Task: estimate the PET-OMat-S (machine-learned potential) result for In₂NiSn in P4/mmm.
Answer: elastic constant C44 2.53 GPa, Poisson's ratio (Hill average) 0.441, longitudinal speed of sound in a polycrystal 2.926 km/s, transverse speed of sound in a polycrystal 0.951 km/s and elastic Debye temperature 116.2 K

Task: estimate the MACE-MPA-0 (machine-learned potential) result for C11b niobium disilicide in I4/mmm.
Answer: elastic constant C44 119.5 GPa, Poisson's ratio (Hill average) 0.248, longitudinal speed of sound in a polycrystal 7.331 km/s, transverse speed of sound in a polycrystal 4.246 km/s and elastic Debye temperature 572.5 K
When NbSi2 (P6222) is measured, the Poisson's ratio is 0.18 (295 K, resonant ultrasound) and the Debye temperature is 608 K (calorimetric, low-temperature specific heat).

Q: What does PET-MAD-S 1.6 (machine-learned potential) give for Ag₂CuSn in P6̄m2?
A: The elastic constant C44 is 12.03 GPa, the Poisson's ratio (Hill average) is 0.412, the longitudinal speed of sound in a polycrystal is 3.391 km/s, the transverse speed of sound in a polycrystal is 1.314 km/s and the elastic Debye temperature is 168.7 K.

Task: estimate the PET-OMAD-S (machine-learned potential) result for HfTi2C2N in P-3m1.
Answer: elastic constant C44 193.6 GPa, Poisson's ratio (Hill average) 0.211, longitudinal speed of sound in a polycrystal 7.641 km/s, transverse speed of sound in a polycrystal 4.622 km/s and elastic Debye temperature 695.3 K

Task: estimate the MACE-MPA-0 (machine-learned potential) result for Rb₆BiAs in P4/mmm.
Answer: elastic constant C44 8.81 GPa, Poisson's ratio (Hill average) 0.330, longitudinal speed of sound in a polycrystal 2.205 km/s, transverse speed of sound in a polycrystal 1.111 km/s and elastic Debye temperature 106.3 K

Task: estimate the DFT (PBEsol) result for GaAlSe3 in R-3.
Answer: elastic constant C44 19.51 GPa, Poisson's ratio (Hill average) 0.344, longitudinal speed of sound in a polycrystal 4.583 km/s, transverse speed of sound in a polycrystal 2.233 km/s, elastic Debye temperature 271.6 K and density of states within about 0.2 eV of the Fermi level 0.009 states/eV per atom

Task: estimate the SevenNet-l3i5+D3(BJ) (machine-learned potential) result for β-Mg3As2 in P-3m1.
Answer: elastic constant C44 28.61 GPa, Poisson's ratio (Hill average) 0.325, longitudinal speed of sound in a polycrystal 5.038 km/s, transverse speed of sound in a polycrystal 2.566 km/s and elastic Debye temperature 312.5 K

Task: estimate the PET-OMat-S (machine-learned potential) result for Ta2CrN3 in P-6.
Answer: elastic constant C44 124.9 GPa

Q: What does SevenNet-l3i5 (machine-learned potential) give for Ta₃Hf₃C₂N in P3?
A: The elastic constant C44 is 78.92 GPa, the Poisson's ratio (Hill average) is 0.336, the longitudinal speed of sound in a polycrystal is 4.613 km/s, the transverse speed of sound in a polycrystal is 2.294 km/s and the elastic Debye temperature is 310.6 K.

Task: estimate the PET-OMat-S (machine-learned potential) result for TiNbCo₄Al₂ in R3̄m.
Answer: elastic constant C44 104.6 GPa

Task: estimate the MACE-MPA-0 (machine-learned potential) result for rhombohedral KNbO3 in R3m.
Answer: elastic constant C44 25.93 GPa, Poisson's ratio (Hill average) 0.360, longitudinal speed of sound in a polycrystal 5.553 km/s, transverse speed of sound in a polycrystal 2.594 km/s and elastic Debye temperature 363.2 K

Task: estimate the PET-OMAD-S (machine-learned potential) result for cadmium sulfide (CdS) in P6₃/mmc.
Answer: elastic constant C44 8.28 GPa